Computed values

formula  space group  case  theory  remark  result  experiment
α-cristobalite GeO$_2$  P4$_1$2$_1$2  -  HSE06 hybrid DFT  -  mean electron mass 0.45 electron masses  -
HfTaNbWC$_4$  Cm  uniaxial strain ε = -0.5% along [001]  r2SCAN meta-GGA  -  volume 11.2 Å³ per atom  -
HfMo$_3$N$_4$  C2/m  uniaxial strain ε = -2% along [001]  vdW-DF-cx  -  density of states within about 0.2 eV of the Fermi level 0.353 states/eV per atom  -
BeTiIrAl  F$\bar{4}$3m  -  DFT-LDA  -  shear modulus (Hill average) 76.89 GPa; Young's modulus (Hill average) 204.5 GPa; elastic constant C11 241.2 GPa; elastic constant C12 180.0 GPa; elastic constant C44 139.9 GPa  -
Na$_2$H$_4$InO$_4$Cl  P4/nmm  -  DD-r2SCANH  -  calculated band gap 7.37 eV  -
Zr$_4$MoGa  P4/mcc  -  DFT (PBEsol)  -  elastic constant C33 171.2 GPa; elastic constant C44 45.41 GPa; Poisson's ratio (Hill average) 0.367; longitudinal speed of sound in a polycrystal 4.804 km/s; transverse speed of sound in a polycrystal 2.204 km/s; elastic Debye temperature 272.3 K  -
vacancy-ordered double perovskite Rb2SeBr6  Fm-3m  +1.2% uniaxial strain along [111]  LAK  doubtful  mean electron mass 0.42 electron masses  -
CsAuC$_2$  P4$_2$/mmc  -  DFT (PBEsol)  -  calculated band gap 1.90 eV  -
RuCoNi$_2$  Imm2  uniaxial strain ε = -1.5% along [001]  DFT (PBEsol)  -  density of states within about 0.2 eV of the Fermi level 1.552 states/eV per atom; mean Fermi velocity 2.150 10⁵ m/s; spin polarisation near the Fermi level -8.91 %; largest spin moment on one atom 1.480 μB; energy relative to the unstrained cell 2.728 meV/atom; uniaxial stress, positive in tension -4.592 GPa  -
V$_2$Ti$_3$Hf$_2$N$_7$  R3m  -  PET-OMat-S (machine-learned potential)  -  elastic constant C44 169.9 GPa; Poisson's ratio (Hill average) 0.264; longitudinal speed of sound in a polycrystal 7.326 km/s; transverse speed of sound in a polycrystal 4.149 km/s; elastic Debye temperature 637.9 K  -
thortveitite-type Mg$_2$As$_2$O$_7$  -  +2% axial strain along [010] at fixed cross-section  r2SCAN meta-GGA  -  mean distance to the nearest neighbour 1.760 Å; shortest distance from O to its first shell of neighbours 1.685 Å; longest distance from O to its first shell of neighbours 1.717 Å  -
Cu$_2$SnS$_2$Te  Imm2  -  WC  doubtful: it includes the strain energy of another functional's geometry  energy of formation -0.26 eV per atom  -
antiperovskite Ca$_3$SnO  Pm$\bar{3}$m  -  SevenNet-0 (machine-learned potential)  -  energy of formation -1.67 eV per atom  -
CrO  P42/mmc  -1.6% biaxial strain in the (001) plane  DFT (PBEsol)  -  largest spin moment on one atom 2.969 μB; magnetocrystalline anisotropy (positive for an easy axis) -0.088 meV/atom; magnetocrystalline anisotropy per volume (positive for an easy axis) -1.320 MJ/m³; orbital moment of the most magnetic element -0.014 μB; energy relative to the unstrained cell 2.094 meV/atom; mean in-plane stress, positive in tension -1.710 GPa  -
V$_3$WC$_4$  P4/mmm  -  MACE-MPA-0 (machine-learned potential)  -  lowest optical phonon at the zone centre (negative if imaginary) 99.88 cm⁻¹  -
Co  P4$_1$32  under biaxial strain of -3% in the (110) plane  DFT (PBEsol)  -  calculated band gap 0.00 eV  unstrained Co (P63/mmc): band gap = 0 eV (a metal, no gap)
Mg$_5$AgIn  P4/mmm  -  DFT (PBEsol)  without LO-TO splitting  top optical phonon 261 cm⁻¹  -
NbPtS$_2$Se$_2$  Pm  P = 1 GPa  r2SCAN+D3(BJ)  -  calculated band gap 0.00 eV  -
Bi$_3$S$_4$  R$\bar{3}$m  under biaxial strain of +1.6% in the (0001) plane  r2SCAN+rVV10+SOC  -  density of states within about 0.2 eV of the Fermi level 0.334 states/eV per atom  -
ZrHfCu  I4mm  -  MS2  doubtful: it includes the strain energy of another functional's geometry  energy of formation -0.15 eV per atom  -
ordered Sn$_{0.125}$Ge$_{0.125}$Si$_{0.75}$  C2  ordered C2 structure  PET-OMat-S (machine-learned potential)  -  volume 22.4 Å³ per atom  -
K$_2$Na$_2$CuPdS$_4$  Cm  -  BEEF-vdW  -  calculated band gap 0.00 eV  -
ScAu$_6$Bi  P4/mmm  -  DFT (PBEsol)  -  volume 18.8 Å³ per atom  -
Ta$_2$Ru  P$\bar{3}$m1  -  DFT (PBEsol)  -  density of states within about 0.2 eV of the Fermi level 0.403 states/eV per atom  -